PET-OMat-S (machine-learned potential) predicts that tetragonal CsO2 (I4/mmm) (+1.2% biaxial strain in the (001) plane) (remark: without LO-TO splitting) has a highest Γ-point phonon frequency of 1157 cm⁻¹. In the lab, unstrained CsO2 (I4/mmm) shows a highest zone-centre phonon of 1134 cm⁻¹ (powder, 295 K, Raman).

rVV10 predicts that C<sub>10</sub>H<sub>4</sub>N<sub>2</sub>S<sub>2</sub> (No. 2) (pressure: 4 GPa) (remark: without LO-TO splitting) has a highest Γ-point phonon frequency of 3169 cm⁻¹.

DFT (LDA) predicts that RhPtAl<sub>2</sub> (No. 123) (remark: without LO-TO splitting) has a highest Γ-point phonon frequency of 330 cm⁻¹.

PET-OMat-S (machine-learned potential) predicts that Pb<sub>2</sub>Hg<sub>3</sub>SnS<sub>6</sub> (No. 156) (remark: without LO-TO splitting) has a highest Γ-point phonon frequency of 229 cm⁻¹.

PET-OMat-S+D3(BJ) (machine-learned potential) gives YGa<sub>6</sub>As<sub>7</sub> (No. 160) (remark: without LO-TO splitting) a highest Γ-point phonon frequency of 276 cm⁻¹.

PET-OMAD-S+D3(BJ) (machine-learned potential) gives TlNa4Cl5 (Immm) (remark: without LO-TO splitting) a highest Γ-point phonon frequency of 234 cm⁻¹.

hybrid DFT (HSE06) predicts that Cu<sub>2</sub>AgIn<sub>4</sub> (No. 166) (remark: without LO-TO splitting) has a highest Γ-point phonon frequency of 180 cm⁻¹.

PET-OMat-S (machine-learned potential) predicts that BaCu2BiSb (Pmmn) (remark: without LO-TO splitting) has a highest Γ-point phonon frequency of 173 cm⁻¹.

EAM (force field) gives Co2Pd2Ni3 (Imm2) (remark: without LO-TO splitting) a highest Γ-point phonon frequency of 273 cm⁻¹.

PET-OMAD-S (machine-learned potential) gives ZnInBiTe (R3m) (remark: without LO-TO splitting) a highest Γ-point phonon frequency of 164 cm⁻¹.

Stillinger-Weber (force field) gives ordered ZnS<sub>0.125</sub>Se<sub>0.25</sub>Te<sub>0.625</sub> (No. 25) (remark: without LO-TO splitting) a highest Γ-point phonon frequency of 413 cm⁻¹.

DFT-PBEsol gives BePbPSb (No. 9) (remark: without LO-TO splitting) a highest Γ-point phonon frequency of 608 cm⁻¹.